Q: What does DFT-r2SCAN give for a neutral vacant Pt site (VPt) in Pt2Hf2Sc in P4/mbm (vs. pure elements, 30 atoms/cell)?
A: The defect formation energy is 3.59 eV.

Q: What does DFT-r2SCAN give for a neutral As-on-Sb antisite defect (AsSb) (site 2 of 3) in Ga7AsSb6 in Imm2 (vs. pure elements, 28 atoms/cell)?
A: The defect formation energy is -0.27 eV.

Q: What does DFT-HSE06 give for Ca2SrBa4 in R-3m?
A: The single-crystal elastic constant C33 is 27.81 GPa, the single-crystal elastic constant C44 is 5.63 GPa and the Hill-averaged Poisson ratio is 0.237.

Task: estimate the DFT-r2SCAN result for the (10-10) surface of MgPd3Cu2 in P-3m1 (3.7 Å film) (remark: doubtful: the k-mesh, or the interpolation on it, may be too coarse).
Answer: WF 4.70 eV

Task: estimate the BEEF-vdW result for Sn2Cu3Pd2Co in Pmmm.
Answer: density of electronic states g(E) within roughly 0.4 eV on either side of the Fermi level 0.598 states/eV per atom

Task: estimate the DFT-r2SCAN result for a Ge substitutional on Ga (GeGa) in SnGaTi4 in P-6m2 (1 out of 6).
Answer: density of electronic states g(E) within roughly 0.4 eV on either side of the Fermi level 0.848 states/eV per atom

Q: What does DFT-PBEsol give for a (001) slab of westerveldite (FeAs) (11.8 Å slab) (remark: not the ground state)?
A: The avg. NN distance rNN is 2.313 Å, the extent of the slab's atomic coordinates along the surface normal is 11.15 Å and the minimum nearest-neighbour distance is 2.261 Å.

Task: estimate the MACE-MPA-0 (machine-learned potential) result for Ga3AlIn6P2As8 in C2.
Answer: speed of sound (longitudinal, polycrystalline) 4.326 km s⁻¹, polycrystalline transverse sound velocity 2.268 km s⁻¹ and θD from the mean sound velocity 253.0 K

Q: What does DFT-HSE06 give for ordered Hf0.75Ti0.25N in C2/m?
A: The density of electronic states g(E) within roughly 0.4 eV on either side of the Fermi level is 0.297 states/eV per atom.

Task: estimate the mBEEF result for SrCaRu2Pb4O12 in P-1 (remark: doubtful: it includes the strain energy of another functional's geometry).
Answer: formation energy from the elements -1.57 eV per atom

Task: estimate the PBEsol+D3(BJ) result for a Sn substitutional on Al (SnAl) in AlAu in P-6m2 (1 out of 12) (remark: doubtful: it includes the strain energy of another functional's geometry).
Answer: substitution energy 0.70 eV

Q: What does DFT-HSE06 give for the (100) surface of BaMgAg2In in I-4m2 (9.0 Å film)?
A: The WF is 3.20 eV.

Q: What does DFT-HSE06 give for Zr substituting for Ti (next to 4 Co, 4 Mo and 6 Ti) in Ti4MoCo3 in P4/mmm (1 in 16)?
A: The density of electronic states g(E) within roughly 0.4 eV on either side of the Fermi level is 0.638 states/eV per atom.

Task: estimate the DFT (LDA) result for a (100) slab of Zn2Hg2CdTe5 in I-4m2 (4.5 Å slab).
Answer: electron affinity χ 3.42 eV

Task: estimate the rVV10 result for a sheet of PdSe6I2 in P-1 (4 layers).
Answer: cleavage energy Ecl 0.49 J/m²

Task: estimate the OFR2 result for a Sb substitutional on Te (SbTe) (site 6 of 6) in Mo3HfSe2Te6 in P3m1 (1 out of 24).
Answer: density of electronic states g(E) within roughly 0.4 eV on either side of the Fermi level 0.251 states/eV per atom

Q: What does BLYP give for the (100) surface of LaCoN3 in P-1 (4.0 Å film) (remark: doubtful: it includes the strain energy of another functional's geometry)?
A: The specific surface energy is 0.48 J/m².

Task: estimate the HISS+SOC result for Sr3NBi in P63/mmc.
Answer: calculated band gap 0.81 eV
As measured, Sr3NBi (Pm-3m) has an optical gap of 0.89 eV (at an unstated temperature, by diffuse reflectance, on a powder).

Q: What does DFT-PBEsol give for GaInAg2Te4 in I-42m (remark: without LO-TO splitting)?
A: The maximum zone-center phonon frequency (no LO-TO splitting) is 206 cm⁻¹.

Q: What does DFT-PBEsol give for the (100) surface of Cs2PbBr4 in C2/m (12.5 Å film)?
A: The electron affinity χ is 2.39 eV.

Task: estimate the DFT-r2SCAN result for Bi2LiNa5O8 in Cmmm.
Answer: average distance between Na and its 6 nearest neighbours 2.412 Å

Task: estimate the SCAN+rVV10 result for CuAg9 in P4/m.
Answer: density of electronic states g(E) within roughly 0.2 eV on either side of the Fermi level 0.260 states/eV per atom

Q: What does rVV10 give for PbI2 in Cmc21?
A: The mean atomic volume is 42.8 A^3/atom.
As measured, PbI2 (R-3m) has a volume of 41.84 Å³/atom (diffraction).

Task: estimate the PET-OMat-S (machine-learned potential) result for RhAgRb2Cl6 in Fm-3m.
Answer: speed of sound (longitudinal, polycrystalline) 3.473 km s⁻¹, polycrystalline transverse sound velocity 1.694 km s⁻¹ and θD from the mean sound velocity 190.4 K